Simulation summary

Crystal  Space group  Case  Functional  Remark  Result  lab value
Al3AsSb2  P3m1  -1% biaxial strain in the (10-10) plane  PET-OMAD-S (machine-learned potential)  -  min. optical phonon freq. at Γ (imag. as negative) 42.67 cm-1  -
orthorhombic ordered Ge₀.₅Sn₀.₅O₂  Cmmm  -  DFT (LDA)  -  average volume per atom 10.4 Å^3/atom  -
SrCd2Sb2  P-3m1  +1.5% biaxial strain in the (10-10) plane  DFT-PBE  -  average volume per atom 32.1 Å^3/atom  unstrained SrCd2Sb2 (P-3m1): volume = 30.04 Å³/atom (diffraction)
tetragonal SrLaCuO₄  I4mm  -  DFT-r2SCAN  -  DOS within ~0.2 eV of EF 0.260 states/eV per atom  -
rhombohedral Li₈PbO₆  R3̄  +1.6% uniaxial strain along [0001]  WC  doubtful  directionally averaged hole effective mass (harmonic mean) 1.537 m₀  -
InGa3Se3S  P3m1  +2.4% biaxial strain in the (0001) plane  PBE+D3(BJ)  -  ε⊥ (normal to the (0001) plane) -1.362 %  -
hexagonal LuAlO₃  P6₃/mmc  -  HSE06@PBE  -  calculated minimum direct energy gap 5.857 eV  -
rhombohedral Rb₂O₆IBr  R3m  -  DFT-PBEsol  -  average volume per atom 18.0 Å^3/atom  -